Ru-Cu-Al compound RuCuAl<sub>4</sub> (P4/mmm); DFT-LDA; average DOS within approximately ±0.2 eV of the Fermi level: 0.480 states/eV per atom
8H-ZnS, Sb atom occupying a S lattice site (site 4 of 4), 1 in 24; GGA-PBEsol (remark: doubtful: the moment doesn't fit the electron count, so bands are partly filled on this k-mesh); calculated largest gap near E<sub>F</sub>: 1.136 eV; calculated ε(lowest unoccupied) − ε(highest occupied): 0.000 eV [expt.: undoped ZnS (8H, P63mc): band gap = 3.83 eV]
ZnTe (F-43m), (110) surface, 8.7 Å film; WC; E<sub>vac</sub> − E<sub>VBM</sub>: 5.26 eV [expt.: ionisation energy = 5.76 eV ((110) face)]
Ga<sub>2</sub>Al<sub>2</sub>AsP<sub>3</sub> (Pm); SCAN (remark: doubtful: it includes the strain energy of another functional's geometry); energy relative to the composition-weighted average of GaAlAs<sub>2</sub> and GaAlP<sub>2</sub> in their Pmn21 forms: -0.147 meV atom⁻¹
CoCuAl2 (Pmn21), (100) surface, 8.3 Å film; GGA-PBE (remark: doubtful: it includes the strain energy of another functional's geometry); specific surface energy: 1.23 J m⁻²
ordered In<sub>0.4</sub>Ga<sub>0.6</sub>As (C2); GGA-PBEsol; a-axis lattice constant: 13.00 Å; b lattice parameter: 5.835 Å; unit cell dimension c: 9.195 Å; D<sub>calc</sub>: 5.458 g/cm3; mean nearest-neighbour (NN) spacing: 2.490 Å; lattice parameter β (conventional cell): 134.8 degrees
cobalt nickel silicide Co<sub>3</sub>Ni<sub>2</sub>Si<sub>10</sub> (C2/m), (001) surface, 8.0 Å film; DFT-LDA; specific surface energy: 2.16 J m⁻²
W<sub>2</sub>Si<sub>3</sub>C<sub>5</sub> (P3m1); GGA-PBEsol; average DOS within approximately ±0.4 eV of the Fermi level: 0.357 states/eV per atom
lanthanum yttrium tantalum oxide LaYTa<sub>2</sub>O<sub>8</sub> (P2); GGA-PBE; a-axis lattice constant: 5.242 Å; b lattice parameter: 5.671 Å; unit cell dimension c: 5.427 Å; lattice parameter β (conventional cell): 96.59 degrees
(110) ordered Ge<sub>0.5</sub>Si<sub>0.5</sub>O<sub>2</sub> surface (C222<sub>1</sub>), 10.2 Å film; HSE06@PBE; calculated lowest direct bandgap: 5.793 eV
ordered LiBr<sub>0.75</sub>Cl<sub>0.25</sub> (Pm-3m); GGA-PBEsol; mean clamped-ion dielectric constant: 3.433; static refractive index n(0) averaged over directions: 1.853; optical anisotropy Δn (n<sub>e</sub> − n<sub>o</sub>): 0.000
(110) Li<sub>4</sub>C<sub>2</sub>PN<sub>3</sub> surface (Amm2), 8.0 Å film; r²SCAN (remark: doubtful: it includes the strain energy of another functional's geometry); specific surface energy: 0.14 J m⁻²
AlBAs2 (R3m), (11-20) surface, 12.8 Å film; HSE; electron affinity: 4.33 eV
In3P2As (P3m1), (11-20) surface, 8.3 Å film; MACE-MPA-0+D3(BJ) (machine-learned potential); specific surface energy: 0.71 J m⁻²
AlB<sub>5</sub>N<sub>6</sub> (Cm); r2SCAN+rVV10 (remark: doubtful: it includes the strain energy of another functional's geometry); enthalpy of formation: -1.26 eV atom⁻¹
WC-type ZrTe; GGA-PBE; cell volume per atom: 24.3 A^3/atom [expt.: volume = 23.63 Å³/atom (diffraction)]